DFT results

| Formula | Symmetry | System | Theory | Remark | Result | measured |
|---|---|---|---|---|---|---|
| Sr2IrPtGa4 | Amm2 | -0.75% biaxial strain in the (001) plane | r2SCAN | - | unit cell dimension a 7.328 angstrom; lattice constant b 4.128 angstrom; lattice parameter c 11.33 angstrom; calculated density 8.152 g cm⁻³; ⟨d_NN⟩ 2.686 angstrom; d_min(Ir–first shell) 2.545 angstrom | - |
| V₁₀Os | C2/m | - | HSE06 | - | atomic volume 13 Å3/atom | - |
| W₂Re₂S₃Te₅ | P3m1 | - | vdW-DF-cx | - | magnetization M 0.0 μ_B/atom | - |
| SrGaTaO₅ | C2/c | - | PBEsol | - | hole eff. mass (directional harmonic avg.) 2.492 m0 | - |
| Si₂H₂Cl₄ | P2₁/c | at 3 GPa | HSE06+D3 | - | longest center-to-vertex distance in the Si coordination polyhedron 1.465 angstrom; volumetric change -22.22 % | - |
| Sn₃S₂Te | Immm | - | TPSS | doubtful: it includes the strain energy of another functional's geometry | formation energy -0.4 eV per atom | - |
| TiPdNiAl | P6̄m2 | +1% biaxial strain in the (10-10) plane | vdW-DF2 | doubtful: the differences between the cells may be largely numerical noise or rounding | electronic density of states near the Fermi level (within about 0.2 eV) 0.802 states/eV per atom | - |
| WRu₃CoSi₅ | P4mm | -1.2% biaxial strain in the (001) plane | PET-OMat-S (machine-learned potential) | - | strain energy 4.704 meV per atom; average in-plane normal stress (+ tensile, − compressive) -5.040 GPa | - |
| 2H-ZnS | - | - | PBEsol | - | hole eff. mass (directional harmonic avg.) 0.439 m0 | hole mass = 0.49 m_e (in the basal plane, top) |
| AgBGeO₄ | I4̄ | - | vdW-DF2 | - | atomic volume 13 Å3/atom | - |
| Sc₆ZrTiO₂ | Cm | on the lattice of Sc6HfZrO2 | PBEsol | - | Debye temperature (elastic) 435.4 K | - |
| Mo₂IrO₆ | P3̄m1 | - | SevenNet-l3i5 (machine-learned potential) | not the ground state; doubtful: it relaxed to a cell whose proportions differ from the given one's by over 8% | bulk modulus K 298 GPa | - |
| Ga2Te5 | I4/m | +3% uniaxial strain along [100], other dimensions held | r2SCAN | doubtful | hole eff. mass (directional harmonic avg.) 0.427 m0 | - |
| MnP-type MoAs | Pnma | +1.5% uniaxial strain along [010], other dimensions held | r2SCAN | - | ⟨d_NN⟩ 2.541 angstrom; d_min(As–first shell) 2.541 angstrom; longest center-to-vertex distance in the As coordination polyhedron 3.003 angstrom | - |
| ZrPdAgTl | F-43m | - | OFR2 | - | atomic volume 18 Å3/atom | - |
| Cu₂Cd₂SSe₃ | Cmmm | on the lattice of Cu2Ge2SSe3 | HSE06 | - | calculated band gap 0.0 eV | - |